Formula  Symmetry  Method  Remark  Result  experiment
MoCoB2  Pnma  r2SCAN meta-GGA  the magnetic order is undecided  highest magnetic moment on any atom 0.45 Bohr magnetons; spontaneous magnetization 0.00 T; spin polarization ratio at the Fermi energy (absolute value) 0.00 %; FM stabilisation energy against the most favourable competing order -3 meV per magnetic atom  -
Al3CoLu2  P6_3/mmc  r2SCAN meta-GGA  -  highest magnetic moment on any atom 1.14 Bohr magnetons; spontaneous magnetization 0.00 T; spin polarization ratio at the Fermi energy (absolute value) 0.00 %; FM stabilisation energy against the most favourable competing order -23 meV per magnetic atom  -
Cr4O9Ti2  Cc  r2SCAN+U  -  highest magnetic moment on any atom 2.41 Bohr magnetons; spontaneous magnetization 0.00 T; FM stabilisation energy against the most favourable competing order -30 meV per magnetic atom  -
CuNi2O4  Fd-3m  r2SCAN meta-GGA  -  highest magnetic moment on any atom 0.82 Bohr magnetons; spontaneous magnetization 0.17 T; spin polarization ratio at the Fermi energy (absolute value) 100 %  -
Al5Mn3  I4/mmm  r2SCAN meta-GGA  -  highest magnetic moment on any atom 3.16 Bohr magnetons; spontaneous magnetization 0.00 T; spin polarization ratio at the Fermi energy (absolute value) 0.00 %; FM stabilisation energy against the most favourable competing order -42 meV per magnetic atom  -
perovskite O3OsSr  Pnma  r2SCAN meta-GGA  -  highest magnetic moment on any atom 0.99 Bohr magnetons; spontaneous magnetization 0.38 T; spin polarization ratio at the Fermi energy (absolute value) 90 %; FM stabilisation energy against the most favourable competing order 15 meV per magnetic atom  -
In3MnRh4  Im-3m  r2SCAN meta-GGA  -  highest magnetic moment on any atom 4.16 Bohr magnetons; spontaneous magnetization 0.00 T; spin polarization ratio at the Fermi energy (absolute value) 0.00 %; FM stabilisation energy against the most favourable competing order -10 meV per magnetic atom  -
Ga2Mn  P-1  r2SCAN+rVV10  -  highest magnetic moment on any atom 3.40 Bohr magnetons; spontaneous magnetization 0.00 T; spin polarization ratio at the Fermi energy (absolute value) 0.00 %; FM stabilisation energy against the most favourable competing order -175 meV per magnetic atom  -
CrZr2O6  P-1  r2SCAN+U  -  highest magnetic moment on any atom 1.85 Bohr magnetons; spontaneous magnetization 0.24 T; FM stabilisation energy against the most favourable competing order 1 meV per magnetic atom  -
Fe9O24Ti7  P1  r2SCAN+U  the magnetic order is undecided  highest magnetic moment on any atom 3.93 Bohr magnetons; spontaneous magnetization 0.77 T; FM stabilisation energy against the most favourable competing order -32 meV per magnetic atom  -
FeGe2LiO6  C2/c  r2SCAN+U  -  highest magnetic moment on any atom 3.98 Bohr magnetons; spontaneous magnetization 0.00 T; FM stabilisation energy against the most favourable competing order -10 meV per magnetic atom  FeGe2LiO6 (P21/c): ordered moment 4.48 μB (for Fe, at 1.5 K, by neutron diffraction)
CoO8SbSr4  Cmmm  r2SCAN+U+rVV10  -  highest magnetic moment on any atom 2.99 Bohr magnetons; spontaneous magnetization 0.00 T; FM stabilisation energy against the most favourable competing order -20 meV per magnetic atom  -
RhSc6Te2  P-62m  r2SCAN meta-GGA  the magnetic order is undecided  highest magnetic moment on any atom 0.10 Bohr magnetons; spontaneous magnetization 0.06 T; spin polarization ratio at the Fermi energy (absolute value) 14 %; FM stabilisation energy against the most favourable competing order 2 meV per magnetic atom  -
NbNiO4  I4_1md  r2SCAN meta-GGA  -  highest magnetic moment on any atom 0.95 Bohr magnetons; spontaneous magnetization 0.18 T; FM stabilisation energy against the most favourable competing order 22 meV per magnetic atom  -
MnB2O4  P21/c  r2SCAN+U  -  highest magnetic moment on any atom 4.22 Bohr magnetons; spontaneous magnetization 0.00 T; FM stabilisation energy against the most favourable competing order -8 meV per magnetic atom  -
Fe13Ge2  P-1  r2SCAN+rVV10  -  highest magnetic moment on any atom 2.79 Bohr magnetons; spontaneous magnetization 2.18 T; spin polarization ratio at the Fermi energy (absolute value) 30 %; FM stabilisation energy against the most favourable competing order 77 meV per magnetic atom  -
AlV4W3  Pmmm  r2SCAN meta-GGA  the magnetic order is undecided  highest magnetic moment on any atom 0.37 Bohr magnetons; spontaneous magnetization 0.00 T; spin polarization ratio at the Fermi energy (absolute value) 0.00 %; FM stabilisation energy against the most favourable competing order -1 meV per magnetic atom  -
Ni3O11P3  P2_1/c  r2SCAN+U  -  highest magnetic moment on any atom 1.73 Bohr magnetons; spontaneous magnetization 0.00 T; FM stabilisation energy against the most favourable competing order -5 meV per magnetic atom  -
MgMn2Si2  I4/mmm  r2SCAN meta-GGA  -  highest magnetic moment on any atom 2.45 Bohr magnetons; spontaneous magnetization 0.00 T; spin polarization ratio at the Fermi energy (absolute value) 0.00 %; FM stabilisation energy against the most favourable competing order -11 meV per magnetic atom  -
CrCuO6Te  P4_2nm  r2SCAN+U  -  highest magnetic moment on any atom 2.28 Bohr magnetons; spontaneous magnetization 0.13 T; spin polarization ratio at the Fermi energy (absolute value) 100 %; FM stabilisation energy against the most favourable competing order -84 meV per magnetic atom  -
Fe6TiV  P4/mmm  r2SCAN meta-GGA  -  highest magnetic moment on any atom 2.71 Bohr magnetons; spontaneous magnetization 1.27 T; spin polarization ratio at the Fermi energy (absolute value) 18 %  -
Y2Zn3  Cmcm  r2SCAN meta-GGA  the magnetic order is undecided  highest magnetic moment on any atom 0.16 Bohr magnetons; spontaneous magnetization 0.05 T; spin polarization ratio at the Fermi energy (absolute value) 21 %; FM stabilisation energy against the most favourable competing order 3 meV per magnetic atom  -
LiMn2Ni9  P4/mmm  r2SCAN meta-GGA  -  highest magnetic moment on any atom 3.51 Bohr magnetons; spontaneous magnetization 1.11 T; spin polarization ratio at the Fermi energy (absolute value) 51 %; FM stabilisation energy against the most favourable competing order 9 meV per magnetic atom  -
Ag2RuSc8  C2/m  r2SCAN meta-GGA  the magnetic order is undecided  highest magnetic moment on any atom 0.24 Bohr magnetons; spontaneous magnetization 0.00 T; spin polarization ratio at the Fermi energy (absolute value) 0.00 %; FM stabilisation energy against the most favourable competing order -2 meV per magnetic atom  -
Ba2CoCu2O7Y  Ima2  r2SCAN meta-GGA  -  highest magnetic moment on any atom 2.65 Bohr magnetons; spontaneous magnetization 0.01 T; spin polarization ratio at the Fermi energy (absolute value) 56 %; FM stabilisation energy against the most favourable competing order -56 meV per magnetic atom  -
AgRuO4  I41/a  r2SCAN meta-GGA  -  highest magnetic moment on any atom 0.26 Bohr magnetons; spontaneous magnetization 0.00 T; spin polarization ratio at the Fermi energy (absolute value) 0.00 %; FM stabilisation energy against the most favourable competing order -7 meV per magnetic atom  -
spinel CdCr2Se4  Fd-3m  r2SCAN+rVV10  -  highest magnetic moment on any atom 2.93 Bohr magnetons; spontaneous magnetization 0.45 T; FM stabilisation energy against the most favourable competing order 16 meV per magnetic atom  saturation magnetisation 0.448 T (spinel, 4.2 K)
Co3Ga2Y  P6/mmm  r2SCAN meta-GGA  -  highest magnetic moment on any atom 1.87 Bohr magnetons; spontaneous magnetization 0.00 T; spin polarization ratio at the Fermi energy (absolute value) 0.00 %; FM stabilisation energy against the most favourable competing order -12 meV per magnetic atom  -
CoO6Y3  Cmc2_1  r2SCAN+U  -  highest magnetic moment on any atom 2.79 Bohr magnetons; spontaneous magnetization 0.35 T; FM stabilisation energy against the most favourable competing order 1 meV per magnetic atom  -
NdSbSc  I4/mmm  r2SCAN meta-GGA  4f moments left out  highest magnetic moment on any atom 0.53 Bohr magnetons; spontaneous magnetization 0.00 T; spin polarization ratio at the Fermi energy (absolute value) 0.00 %; FM stabilisation energy against the most favourable competing order -9 meV per magnetic atom  -
Ba6OSb3  Cmc2_1  r2SCAN+rVV10  the magnetic order is undecided  highest magnetic moment on any atom 0.05 Bohr magnetons; spontaneous magnetization 0.02 T; spin polarization ratio at the Fermi energy (absolute value) 64 %  -
Sc4CoPt  I422  r2SCAN meta-GGA  -  highest magnetic moment on any atom 1.03 Bohr magnetons; spontaneous magnetization 0.15 T; spin polarization ratio at the Fermi energy (absolute value) 25 %; FM stabilisation energy against the most favourable competing order 12 meV per magnetic atom  -